Calculated properties

| Compound | Space group | System | Method | Result | measured |
|---|---|---|---|---|---|
| Ta5Si3 | Fmmm | Pt substituting for Ta (site 1 of 3), 1 in 20 | DFT (r2SCAN) | cell length a 9.161 Å; b lattice parameter 9.162 Å; length of lattice vector c 11.97 Å; average nearest-neighbor distance at the 4-coordinate dopant site 2.483 Å; relative change in volume per atom -0.570 % | - |
| HfNi2Si2 | I4/mmm | tantalum dopant on a hafnium site, 1/9 substitution | DFT (r2SCAN) | cell length a 3.710 Å; length of lattice vector c 9.638 Å; average nearest-neighbor distance at the 16-coordinate dopant site 2.940 Å; relative change in volume per atom -0.629 % | - |
| HfRhAl | Pnma | zinc dopant on an aluminum site, 1/8 substitution | DFT (r2SCAN) | cell length a 6.293 Å; b lattice parameter 4.279 Å; length of lattice vector c 7.483 Å; average nearest-neighbor distance at the 4-coordinate dopant site 2.602 Å; relative change in volume per atom -0.276 % | - |
| Cr4CoGaS8 | F-43m | phosphorus dopant on a sulfur site (next to 1 Co and 3 Cr), 1/32 substitution | DFT (r2SCAN) | cell length a 9.965 Å; average nearest-neighbor distance at the 4-coordinate dopant site 2.350 Å; relative change in volume per atom 0.887 % | - |
| LaNiBi | F-43m | - | DFT (PBEsol) | cell length a 6.627 Å; crystal density 9.280 g/cm^3; average nearest-neighbor distance 2.869 Å; average bond length from La to its 4 closest atoms 2.869 Å | - |
| Pt2S2SeTe | Cm | chromium dopant on a platinum site (next to 1 S, 2 Se and 3 Te), 1/12 substitution | r2SCAN+rVV10 | cell length a 12.34 Å; b lattice parameter 3.704 Å; length of lattice vector c 12.44 Å; average nearest-neighbor distance at the 6-coordinate dopant site 2.588 Å; relative change in volume per atom -0.972 % | - |
| SrMn2Sb2 | P-3m1 | - | DFT (r2SCAN) | cell length a 4.587 Å; length of lattice vector c 7.755 Å | a = 4.58, c = 7.73 Å (single crystal, 120 K, single-crystal XRD) |
| SrY2Al9 | R-3m | barium dopant on a strontium site, 1/4 substitution | DFT (r2SCAN) | cell length a 5.664 Å; length of lattice vector c 26.37 Å; average nearest-neighbor distance at the 20-coordinate dopant site 3.542 Å; relative change in volume per atom 0.594 % | - |